Ta4NiP (space group Pmc21) by r²SCAN → volume 15.6 Å³ per atom
ordered Hf$_{0.25}$Zr$_{0.75}$Si$_2$ (space group Pmm2) by r²SCAN → volume 16.6 Å³ per atom
ZrSi2N4 (space group R-3m) by r²SCAN → volume 11.3 Å³ per atom
ZnBe3O4 (space group Pmn21) by r²SCAN → volume 7.9 Å³ per atom
Ba3 Br1 La1 N2 (space group R3m) by r2SCAN+rVV10 → volume 29.4 Å³ per atom
MgNb2N2 (space group R-3m), no spin by vdW-DF-cx → volume 12.2 Å³ per atom
Co1 Hf8 Si3 (space group P422) by r²SCAN → volume 18.4 Å³ per atom
Al1 Os1 Re1 Ta1 (space group F-43m) by r²SCAN → volume 15.1 Å³ per atom
Pa1 Sb1 (space group Pm-3m) by r2SCAN+rVV10 → volume 26.5 Å³ per atom
La2MoN3 (space group Immm) by r²SCAN → volume 15.8 Å³ per atom
Cd2 In3 O12 Sn3 (space group I2$_1$2$_1$2$_1$) by r²SCAN → volume 13.3 Å³ per atom
Ba1 Na1 O6 Sb1 Ti1 (space group P4/nmm) by r²SCAN → volume 12.5 Å³ per atom
Hf1 N2 Pa2 Si1 (space group I4$_1$/amd) by r²SCAN → volume 15.7 Å³ per atom
B8 C4 Mo4 Sc1 Ti3 V4 (space group Amm2) by GGA-PBEsol → volume 10.0 Å³ per atom
Hf9 Hg1 Sn2 (space group P4/mmm) by r²SCAN → volume 21.3 Å³ per atom
P1 Ti3 (space group P4$_2$/n) by r²SCAN → volume 15.4 Å³ per atom
A15 Cr$_3$Si by r²SCAN → volume 11.5 Å³ per atom [measured: volume = 11.81 Å³/atom (diffraction)]
In1 Sn1 Te2 Zr2 (space group P-4m2) by r²SCAN → volume 24.4 Å³ per atom
Ti4Cu2O (space group Fd-3m) by r²SCAN → volume 13.2 Å³ per atom [measured: volume = 13.35 Å³/atom (diffraction)]
Ni1 Si2 (space group Fm-3m) by r²SCAN → volume 13.0 Å³ per atom [measured: volume = 13.17 Å³/atom (diffraction)]
In2 O6 Te1 (space group P321) by r²SCAN → volume 12.4 Å³ per atom
wurtzite CdS (space group P6$_3$mc) by r2SCAN+rVV10 → volume 25.0 Å³ per atom [measured: volume = 25.12 Å³/atom (diffraction)]
La3 N6 Ta2 (space group I4/mmm) by r²SCAN → volume 15.2 Å³ per atom [measured: volume = 15.38 Å³/atom (293 K, diffraction)]
C3 Hf2 W1 (space group P6$_3$/mmc) by r²SCAN → volume 11.6 Å³ per atom
Cd2 Ge1 N2 O1 (space group Cc) by r²SCAN → volume 14.2 Å³ per atom
LuBO3 (space group P63/m) by r²SCAN → volume 10.2 Å³ per atom [measured: LuBO3 (R-3c): volume = 11.31 Å³/atom (diffraction)]
Th2Hf2Cu2O (space group I4/mmm) by r²SCAN → volume 20.0 Å³ per atom
Ge9 K2 Rb2 (space group I4mm) by r²SCAN → volume 32.0 Å³ per atom
O12 Pb1 Sr4 Ti3 (space group Cm) by r²SCAN → volume 12.6 Å³ per atom
Ca3 Cd1 Hf4 O12 (space group R3) by r²SCAN → volume 13.4 Å³ per atom
Al1 Ga1 Ir4 Zn2 (space group P4/mmm) by GGA-PBEsol → volume 13.4 Å³ per atom
ScTi3V4W4B8C4 (space group Pmm2) by r²SCAN → volume 10.1 Å³ per atom